Calculations on SrNb2O6 (P4/mmm) with HSE06@PBE yield a computed E_g of 3.45 eV. Measurements on SrNb2O6 (P21/c) find a band gap of 4.18 eV (powder, UV-vis diffuse reflectance absorption edge).
Calculations on Sn3ZrS4Se4 (#156) with PBE yield a computed E_g of 0.46 eV.
With PBEsol, we obtain for CdZn2Mg3Se6 (#157) a computed E_g of 1.49 eV.
With LDA, we obtain for MoP (#194) (biaxially strained by +3% in the (10-10) plane, cell otherwise fixed) a computed E_g of 0.00 eV. In experiments on unstrained MoP (P-6m2), the band gap is 0 eV (a metal, no gap).
With r2SCAN, we obtain for YScIn2N4 (R-3m) (R-3m order with 33% unlike pairs) a computed E_g of 1.53 eV.
With HSE06@PBE, we obtain for Al2O3 (R3m) (-2.4% uniaxial strain along [0001]) a computed E_g of 6.04 eV. In the lab, unstrained Al2O3 (phase not stated) shows a band gap of 8.9 eV.
With optB86b-vdW+U, we obtain for Zn2HfSnO6 (R3) a computed E_g of 2.73 eV.
Calculations on an ultrathin sheet of Sn3HfSe6S2 (strained -0.75% along both in-plane axes) with PBE0@PBE yield a computed E_g of 1.60 eV.
Calculations on Mg2Br3I (#156) (at 3 GPa) with HSE06@PBE yield a computed E_g of 4.09 eV.
Calculations on Ti3WS3Se5 (#6) (constrained to the WMo3S3Se5 lattice) with LDA yield a computed E_g of 0.00 eV.
Calculations on TiHf2Te6 (#164) with rev-vdW-DF2 yield a computed E_g of 0.00 eV.
Calculations on ferroelectric TaLiO3 (#161) with HSE06@PBE yield a computed E_g of 5.58 eV. Measurements on it find a band gap of 4.8 eV.
Calculations on NiIrLu2 (#225) with PBEsol yield a computed E_g of 0.00 eV.
Calculations on CoCu2SiTe4 (#121) with r2SCAN (remark: not the ground state) yield a computed E_g of 0.00 eV.
Calculations on ZnCd3S2Se2 (#6) ((001) biaxial strain, ε = -2.4%) with HSE06@PBE yield a computed E_g of 1.75 eV.
Calculations on LiK3O2 (#224) with HSE06 yield a computed E_g of 2.96 eV.
With PBE, we obtain for Ta3Ge2Si4 (C2) (-1% uniaxial strain along [100]) a computed E_g of 0.00 eV.
Calculations on Ga2In2SSe3 (#156) ((0001) biaxial strain, ε = -1.5%) with LDA yield a computed E_g of 0.65 eV.
Calculations on AlGa3P4 (#156) with rSCAN yield a computed E_g of 1.77 eV.
With PBEsol, we obtain for ZrSiC2 (#160) (+1.6% strain along the [0001] axis, no transverse cell relaxation) a computed E_g of 0.91 eV.
With r2SCAN, we obtain for GaZn4Ni5 (#83) (-1.2% uniaxial deformation along [001]) a computed E_g of 0.00 eV.
With RPBE+SOC, we obtain for CrTaC2 (#187) (at 5 GPa) a computed E_g of 0.00 eV.
With PBEsol, we obtain for Bi2CuO4 (I4/mmm) a computed E_g of 0.00 eV. Measurements on Bi2CuO4 (P4/ncc) find a band gap of 1.7 eV.
With B3LYP, we obtain for brookite TiO2 (Pbca) a computed E_g of 4.14 eV. As measured, TiO2 (Pbca) has a band gap of 3.0 eV (brookite).
With r2SCAN+D3(BJ), we obtain for In3GaP4 (P-43m) a computed E_g of 1.30 eV. Measurements on In0.75Ga0.25P (P63mc) find a band gap of 1.6 eV (nanostructure, 10 K, photoluminescence assigned to band-to-band emission).
With r2SCAN, we obtain for La2ScAlO6 (P4/mmm) a computed E_g of 3.40 eV.
Calculations on Ge3Sn (#186) with PBE0 (remark: doubtful: the step to a band edge, which was taken from another method's bands, may not hold here) yield a computed E_g of 0.23 eV.
With WC, we obtain for a sheet of LuNbS6 a computed E_g of 0.00 eV.
With HSE06@PBE, we obtain for Zn4SbB3O10 (#8) a computed E_g of 3.41 eV.
With HSE03, we obtain for BaPbTi2O6 (Amm2) (-1.5% biaxial strain in the (001) plane) a computed E_g of 3.21 eV.
Calculations on MgLi6Cl8 (#225) with PBE+D3 yield a computed E_g of 6.41 eV.
Calculations on 2H-ZnSe with HSE06 yield a computed E_g of 2.77 eV. Experiment gives it a band gap of 2.8 eV (wurtzite, 0 K, direct).